Computed values

O6SbSr2Ta in No. 87, on the lattice of Ca2SbTaO6 by DFT (PBEsol) => theoretical direct gap Eg,dir 1.565 eV
LiCuO in I4/mmm by hybrid DFT (HSE06) => theoretical direct gap Eg,dir 3.117 eV
NiRuSi4 in No. 166 by DFT (PBE) => cell volume per atom 14.3 Å³ per atom
ScSn2Ta in No. 31 by PET-OMat-S (machine-learned potential) => B0 96 GPa
PtSeTe in P3m1 by r2SCAN+rVV10 => average DOS within approximately ±0.2 eV of the Fermi level 0.287 states/eV per atom, average electron speed at the Fermi level 4.887 10⁵ m/s
Ni9Cu3O16 in P-4m2 by DFT (r2SCAN) => magnetic moment per atom 0.11 μB per atom
Ge2PbSi in No. 6, P1 order with 67% unlike pairs by DFT (PBEsol) (remark: doubtful: it includes the strain energy of another functional's geometry) => E − E(Cm ordering) 25.87 meV/atom
CaO6SrTi2 in No. 25, +2.25% uniaxial strain along [100], other dimensions held by PBE+U => theoretical direct gap Eg,dir 2.648 eV
As4Ga5In3N4 in No. 156, +0.75% uniaxial strain along [1-100] by DFT (PBE) => mean ε_trans -0.209 %
CoFeGeV in No. 216, -1.5% uniaxial strain along [111] by LAK (remark: doubtful) => average DOS within approximately ±0.2 eV of the Fermi level 0.315 states/eV per atom, average electron speed at the Fermi level 2.237 10⁵ m/s, spin polarization near EF 31.19 %, maximum site-projected spin moment 1.483 Bohr magnetons
thallium indium sulfide-II by DFT (PBEsol) => lowest optical phonon frequency at Γ (imaginary shown as negative) 46.22 cm^-1
Cd5S3SeTe in Imm2, at 4 GPa by vdW-DF => theoretical direct gap Eg,dir 0.660 eV
Nb3W3C5 in Cm, +1.6% biaxial strain in the (001) plane by DFT (r2SCAN) => distance from niobium to the furthest atom in its first coordination sphere 2.301 angstrom, perpendicular strain ε⊥ along the (001) normal -1.115 %
Ag2Al5Cu3 in No. 12, +2.25% shear strain between [001] and [010] by DFT (PBEsol) => average DOS within approximately ±0.2 eV of the Fermi level 0.216 states/eV per atom, E(ε) − E(0) 1.528 meV/atom, σ_shear 1.441 GPa
TiV3Co4Si4 in Pm by DFT (PBEsol) => average DOS within approximately ±0.4 eV of the Fermi level 0.757 states/eV per atom
B2 RhY in No. 221 by RPBE => cell volume per atom 20.8 Å³ per atom; vs observed: volume 19.77 Å³/atom (diffraction)